Crystal  Space group  Case  Theory  Volume [Å³/atom]  measured
CrRuSbO7  P21  -  r²SCAN+U+rVV10  10.8  -
Zr2GeO6  C2/c  -  r2SCAN  10.8  -
W6B  Cmcm  -  r2SCAN  14.3  -
Bi2Te3  C2/m  spin polarization neglected  r²SCAN+rVV10  35.3  Bi2Te3 (R-3m): volume = 33.95 Å³/atom (diffraction)
CsFeSiO4  Pmc21  -  HSE06  17.4  -
Zn2Ni2O5  C2/m  -  r²SCAN+U  10.0  -
HgGeSb2  I-42d  -  r2SCAN  31.5  -
BaIn2Ge6As2  R-3m  -  r2SCAN  26.1  -
Y2PtO5  C2/m  -  r2SCAN  13.0  -
BaSrGa2Se5  C2/c  -  r2SCAN  28.7  -
SnW2Se6  P-1  -  r²SCAN+rVV10  25.7  -
Cs3Fe3(BO3)4  P-43m  -  r²SCAN+U  20.2  -
CrRhSn2  P-3m1  -  r2SCAN  19.2  -
BaCu  P63/mmc  -  r2SCAN  35.9  -
Nb5N4  P31m  -  r²SCAN+rVV10  11.7  -
BAsO4  Cc  -  r²SCAN+rVV10  11.5  BAsO4 (P3121): volume = 10.25 Å³/atom (diffraction)